| Compound | Space group | observed | Functional | Remark | Result |
|---|---|---|---|---|---|
| Ca2TiSnO6 | R3 | - | r2SCAN+rVV10 | doubtful | hole eff. mass (directional harmonic avg.) 2.391 m0 |
| In4Al3GaO12 | R3 | - | GGA-PBE | doubtful | hole eff. mass (directional harmonic avg.) 3.155 m0 |
| Ga4Te2SeS | Cm | - | r2SCAN+D3(BJ) | - | hole eff. mass (directional harmonic avg.) 0.331 m0; Hill shear modulus 16.52 GPa; VRH Young's modulus 41.39 GPa; mixing energy relative to Ga4Se3S and Ga4Te3S in the Cm structure 1.733 meV atom⁻¹; Poisson's ratio from the Hill-averaged bulk and shear moduli 0.253 |
| rhombohedral MoS2 | - | MoS2 (2H, P63/mmc): hole mass = 0.8 m_e (in the basal plane, 20 K, ARPES) | r2SCAN+D3(BJ)-ATM | - | hole eff. mass (directional harmonic avg.) 0.748 m0 |
| PbHgTe2 | R3m | - | SCAN | - | hole eff. mass (directional harmonic avg.) 0.402 m0 |
| GaAlSbAs | Cm | - | r²SCAN | - | hole eff. mass (directional harmonic avg.) 0.139 m0 |
| Cs3BiSbBr9 | P3m1 | - | GGA-PBEsol | - | hole eff. mass (directional harmonic avg.) 1.052 m0; Hill shear modulus 6.22 GPa; VRH Young's modulus 15.88 GPa; largest normal-mode wavenumber at the simulation cell's Brillouin-zone center 201.4 cm^-1; mixing energy relative to Cs3Bi2Br9 and Cs3Sb2Br9 in the P-3m1 structure -0.027 meV atom⁻¹; Poisson's ratio from the Hill-averaged bulk and shear moduli 0.277 |
| CdHgZn3S5 | R3m | - | GGA-PBE | - | hole eff. mass (directional harmonic avg.) 0.456 m0 |
| Pb5SSe2Te2 | R3m | - | RPBE | doubtful | hole eff. mass (directional harmonic avg.) 0.115 m0 |
| Ag6LiInS4 | I222 | - | GGA-PBE | - | hole eff. mass (directional harmonic avg.) 1.091 m0 |
| Rb2Pb2Cl3IBr2 | Pmm2 | - | GGA-PBE | - | hole eff. mass (directional harmonic avg.) 0.213 m0 |
| Ba3SrZr4O12 | Pm | - | GGA-PBE | doubtful | hole eff. mass (directional harmonic avg.) 4.243 m0 |